Computed values

crystal	symmetry	case	experiment	theory	remark	result
As2BiCd3Sb	P-6m2, no. 187	-	-	PET-OMat-S (machine-learned potential)	without LO-TO splitting	highest-frequency Γ mode without LO–TO splitting 223 cm-1
CdHgBeTe3	P3m1	-	-	MACE-MPA-0 (machine-learned potential)	-	volume per atom 32 Å^3/atom
Al6Ga2P7N	Cm	+3% shear strain between [001] and [010]	-	DFT (PBE)	-	strain energy Es 2.252 meV per atom; shear stress σs 1.245 GPa
KLiTe2	P6_3/mmc, no. 194	1 GPa	-	DFT (PBE)	-	volume per atom 34 Å^3/atom
Co6Ge3MgSi3	P-6m2, no. 187	+2.4% (0001) biaxial strain	-	PET-OMat-S (machine-learned potential)	-	strain energy Es 13.36 meV per atom; ⟨σ∥⟩ (tension positive) 6.754 GPa
cubic Laves phase Au2Pb	-	-	band gap = 0 eV (a metal, no gap)	MS2	-	computed bandgap 0.0 eV
NbAs (niobium arsenide)	I4_1md, no. 109	-	volume = 17.39 Å³/atom (diffraction)	DFT-LDA	-	volume per atom 17 Å^3/atom
H2HgGeO4	Pmc21	-	-	DFT (r2SCAN)	-	directionally averaged hole effective mass (harmonic mean) 1.789 m₀